DFT results

## InSr<sub>2</sub> (space group I4/mmm)
r2SCAN results
width of the photon-energy range with indefinite permittivity: 0.00 eV
chroma √(a*² + b*²): 20
lightness in CIE L*a*b* colour space: 82
CIELAB a*: 2
b* value: 20
smallest principal plasma frequency ħω_p: 4.00 eV

## SeBr<sub>2</sub>Cl<sub>2</sub> (space group I-42m)
r²SCAN+rVV10 results
mean atomic volume: 28.6 Å^3/atom

## lithium selenogallate (space group I-42d)
HSE06 results
theoretical smallest direct gap: 3.24 eV
measured: band gap 3.4 eV (powder, optical band gap)

## Sn<sub>2</sub>CrTlS<sub>6</sub> (space group P-31m)
r²SCAN+rVV10 results
volumetric mass density: 4.29 g/cc
energy relative to competing phases: 0 meV atom⁻¹
cohesive energy per atom: 3.82 eV atom⁻¹